Calculated properties

monoclinic Cu2K2S4Th (space group C2/m) by hybrid DFT (HSE06) → calculated min. direct gap 1.957 eV; vs measured: band gap = 2.17 eV (optical measurement)
cubic MoTaW2 (space group Fm-3m), in the unit cell of TaNbW2 by HISS → calculated E_gap 0.00 eV
orthorhombic CdSc2Sn2Zn (space group Amm2) by HSEsol → volume per atom 20.6 Å3/atom
Sc4NO3 (space group Pm-3m) by OFR2 → electronic DOS in a window of about ±0.2 eV centered on the Fermi energy 0.319 states/eV per atom